Crystal, Space group, Theory, Volume per atom [Å3/atom], experiment
ScInP2O8, "I-4m2, no. 119", r2SCAN, 10.8, -
diamond cubic Si, Fd-3m, r2SCAN, 20.1, "volume 20.02 Å³/atom (298 K, diffraction)"
Pt2NiTh3, "Cmcm, no. 63", r2SCAN, 23.8, -
NbIn2Ba5O10, "P4/mmm, no. 123", r2SCAN, 17.1, -